CO2-III [#64] by HSE06+D3 (remark: without LO-TO splitting) → highest phonon wavenumber at q = 0 (without LO–TO splitting) 2453 cm-1 [lab value: CO2 (alpha-CO2 (cubic), Pa-3): highest zone-centre phonon 2344 cm⁻¹ (film, 65 K, infrared transmission spectroscopy)]